Calculated properties

crystal  symmetry  case  lab value  theory  V/N [Å³ per atom]
Pb2ZnBa  I4/mmm, #139  [110] axis strained uniaxially by +0.5%  -  DFT-PBEsol  28.7
N  P2_1, #4  at 3 GPa  -  r²SCAN+D3(BJ)  14.9
MgLuPd4In2  R-3m  +0.75% uniaxial strain along [0001]  -  PET-MAD-S 1.6 (machine-learned potential)  17.6
Ge3Si4C3  Cm, #8  -  -  DFT-r2SCAN  14.3
BaZnSi  P63/mmc  +2.4% biaxial strain in the (10-10) plane  unstrained BaZnSi (P63/mmc): volume 26.90 Å³/atom (diffraction)  MACE-MPA-0 (machine-learned potential)  28.4
Hg4SSe2Te  I-42m, #121  -  -  DFT-r2SCAN  30.2
Cu2SrGeSb2  P-3m1, #164  -  -  DFT-PBEsol  21.8
Sr2NaKCl6  R3, #146  (10-10) plane strained biaxially by -2.4%  -  DFT-r2SCAN  30.4